First-principles data

GGA-PBEsol gives Sn2SbTaO6 (space group P4/mmm) (under 8 GPa pressure) a N(E) within ~0.2 eV of EF of 0.221 states/eV per atom.

GGA-PBEsol predicts that LuNi2B2Ge (space group I4/mmm) has a crystal density of 8.512 g/cm3, a nearest-neighbor distance averaged over all atoms of 2.140 Å, a unit-cell parameter a of 3.927 Å and a c-axis length of 9.780 Å.

r²SCAN predicts that a two-dimensional structure of tungsten rhenium selenide (WReSe4) has a work function φ of 4.87 eV.

MS2 predicts that intermetallic AuCu2 (space group P-3m1) has a cell volume per atom of 13.7 Å³/atom.

HSE06@PBE predicts that a two-dimensional structure of ordered MgI1.25Br0.75 (under an in-plane biaxial strain of +3%) has an E_vac − E_CBM of 2.63 eV.

GGA-PBE predicts that NaAgO (space group F-43m) has a ΔHf of -0.53 eV/atom.

GGA-PBEsol predicts that cesium bismuth oxide (CsBiO3) (space group Pm-3m) (uniaxially strained by -2.4% along [001], zero transverse strain) has an E_strained − E_unstrained of 6.292 meV atom⁻¹ and a uniaxial tensile stress (negative in compression) of -5.218 GPa.

r²SCAN+rVV10 predicts that iridium palladium silicide (IrPdSi2) (space group Pmn2_1) (remark: doubtful: it includes the strain energy of another functional's geometry) has a ΔHf of -0.67 eV/atom.

PBE+D3(BJ) gives willemite-II Si3N4 (under uniaxial strain of +3% in the [001] direction) a cell volume per atom of 9.7 Å³/atom. When unstrained Si3N4 (P63/m) is measured, the volume is 10.39 Å³/atom (200 K, diffraction).

PET-OMAD-S (machine-learned potential) predicts that silver silicide (AgSi4) (space group Fmmm) has a highest zone-center phonon frequency of the computed cell of 440.3 cm⁻¹.

GGA-PBEsol gives TaNbS5 (space group I4mm) a unit-cell parameter a of 6.434 Å, a c-axis length of 11.35 Å, a crystal density of 3.068 g/cm3, a nearest-neighbor distance averaged over all atoms of 2.310 Å, a d_min(S–first shell) of 2.263 Å and a distance from S to its farthest first-shell neighbor of 2.347 Å.

PET-OMAD-S (machine-learned potential) predicts that Zr2Nb3C2N3 (space group Cm) (+3% uniaxial strain along [100]) has a cell volume per atom of 11.4 Å³/atom.

AM05 predicts that L12 Cu3Ag (space group Pm-3m) (-1% biaxial strain in the (001) plane) has a N(E) within ~0.2 eV of EF of 0.272 states/eV per atom, an E_strained − E_unstrained of 0.937 meV atom⁻¹ and a ⟨σ∥⟩ (tension positive) of -1.394 GPa.

GGA-PBE gives In4NPAs2 (space group Pm) a compression modulus of 60 GPa.

LDA gives ordered Mg0.5Zn0.5Se (space group P6_3mc) (biaxially strained by +2.4% in the (0001) plane) a cell volume per atom of 24.2 Å³/atom.

r²SCAN predicts that Th5Sb3 (space group P63/mcm) (at 4 GPa) has a volume change of -4.585 %.

r²SCAN+rVV10 predicts that Ir2PtNiSi4 (space group Amm2) (-3.6% biaxial strain in the (010) plane) has a N(E) within ~0.2 eV of EF of 0.377 states/eV per atom.

LDA predicts that Ba3Y2O5F2 (space group I4/mmm) has a direction-averaged hole mass mh (harmonic mean) of 1.081 m0.

LDA predicts that ordered ReS0.5Se0.5Te (space group P3m1) has a N(E) within ~0.2 eV of EF of 0.915 states/eV per atom.

HSE06@PBE gives InAlO3 (space group R3c) (-0.75% uniaxial strain along [1-100]) a calculated band-gap energy of 4.05 eV.

HSE06@PBE predicts that In5P4As (space group I-4) has a calculated direct band gap of 0.877 eV.

GGA-PBEsol gives Cu3Au-type Ni3Pt an elastic tensor component C44 of 142.1 GPa, a largest local spin magnetic moment μ_spin of 0.679 Bohr magnetons, a Voigt-Reuss-Hill Poisson ratio ν_VRH of 0.311, an aggregate compressional wave velocity VP of 5.311 km s⁻¹, a transverse elastic wave velocity in the polycrystal of 2.784 km s⁻¹ and a Debye temperature from elastic constants of 408.8 K.

GGA-PBE predicts that lanthanum manganese bromide (La3MnBr3) (space group Pm-3m) (↑↓↑↓ spin stacking of (110) planes) has a crystal density of 5.197 g/cm3 and a nearest-neighbor distance averaged over all atoms of 3.050 Å.

GGA-PBEsol gives Ag2Cu3Se4 (space group P-43m) a ΔHf of 0.03 eV/atom.

SCAN predicts that ordered In0.5Ga0.5Se (space group P4/mmm) (under biaxial strain of +4.5% in the (001) plane, other dimensions fixed) has a N(E) within ~0.2 eV of EF of 0.433 states/eV per atom, an E_strained − E_unstrained of 31.30 meV atom⁻¹ and a ⟨σ∥⟩ (tension positive) of 4.136 GPa.

PBE+D3(BJ) gives Al4N3As (space group P3m1) (remark: doubtful: the cell may not be fully relaxed) a ΔHf of -0.65 eV/atom.

r²SCAN predicts that ordered Sn0.25Ge0.75 (space group R3m) has a cell volume per atom of 25.8 Å³/atom.

WC gives Ga3Sb3N4As2 (space group Cm) (constrained to the Ga3Al3N4As2 lattice) a N(E) within ~0.4 eV of EF of 0.147 states/eV per atom.

GGA-PBEsol gives intermetallic AuBi4 (space group P4/nbm) (constrained to the PtBi4 lattice) a calculated band-gap energy of 0.00 eV.

HSE06@PBE gives lutetium bismuth aluminum oxide (LuBiAl2O6) (space group Fm-3m) a calculated band-gap energy of 4.00 eV.

rev-vdW-DF2 gives Ge2BiAsTe5 (space group P3m1) (P3m1 order with 20% unlike pairs) a unit-cell parameter a of 4.236 Å, a c-axis length of 16.99 Å, a crystal density of 6.711 g/cm3 and a nearest-neighbor distance averaged over all atoms of 2.970 Å.

PET-OMat-S (machine-learned potential) gives beta-cristobalite SiO2 (space group Fd-3m) (under uniaxial strain of +2.4% in the [001] direction) a cell volume per atom of 17.4 Å³/atom. In the lab, unstrained SiO2 (Fd-3m) shows a volume of 15.04 Å³/atom (diffraction).